Simulation summary

* WSe₂ (tungsten diselenide) [P6̄m2, No. 187]: r²SCAN, of the electrons alone birefringence 1.520, refr. index 3.199 [observed: WSe2 (P63/mmc): refractive index = 4.5; WSe2 (layered, uniaxial, P63/mmc): size of the birefringence = 1.34 (at 1550 nm, optically negative, spectroscopic ellipsometry)]
* K₂TeI₂Cl₄ [C2/m, No. 12]: r²SCAN, of the electrons alone, at long wavelengths birefringence 0.294, refr. index 1.978
* Te₃O₈ [C2, No. 5]: r²SCAN, of the electrons alone birefringence 0.195, refr. index 2.077
* K3AgBr4 [R3m]: r²SCAN, of the electrons alone, at long wavelengths birefringence 0.057, refr. index 1.651
* PbCO3 [R-3c]: HSE06, of the electrons alone, at long wavelengths birefringence 0.197, refr. index 1.859 [observed: PbCO3 (cerussite, Pnma): size of the birefringence = 0.274 (single crystal, at 589 nm), refractive index = 1.986 (single crystal, at 589 nm, mean of the principal indices)]
* LiMgZn₃P₃ [Cm, No. 8]: r²SCAN, of the electrons alone, at long wavelengths birefringence 0.016, refr. index 3.014
* Zr(OH)₂F₂·5H₂O [P2/c, No. 13]: r²SCAN, of the electrons alone, at long wavelengths birefringence 0.061, refr. index 1.551
* HgBF₄ [C2/m, No. 12]: HSE06, of the electrons alone, at long wavelengths birefringence 0.216, refr. index 1.517
* TlPbLaCl₆ [P6̄, No. 174]: r²SCAN, of the electrons alone, at long wavelengths birefringence 0.006, refr. index 2.098
* Ra₂LaI₂Br₅ [P2₁/m, No. 11]: r²SCAN, of the electrons alone birefringence 0.049, refr. index 1.965
* WTe₂O₇ [Pmn2₁, No. 31]: r²SCAN, of the electrons alone, at long wavelengths birefringence 0.093, refr. index 2.058
* Be2Os(CN)6 [P-3m1]: r²SCAN, of the electrons alone, at long wavelengths birefringence 0.233, refr. index 1.697
* Y2Cl3 [C2/m]: r²SCAN, of the electrons alone birefringence 0.645, refr. index 2.576
* MgTlAs [F-43m]: r²SCAN, of the electrons alone birefringence 0.000, refr. index 6.672
* BaBeF4 [I41/amd]: r²SCAN, of the electrons alone, at long wavelengths birefringence 0.030, refr. index 1.430 [observed: BaBeF4 (phase not stated): refractive index = 1.447 (at 589 nm, least principal value)]
* In₂TeSe₄ [I4/m, No. 87]: r²SCAN, of the electrons alone, at long wavelengths birefringence 0.472, refr. index 3.012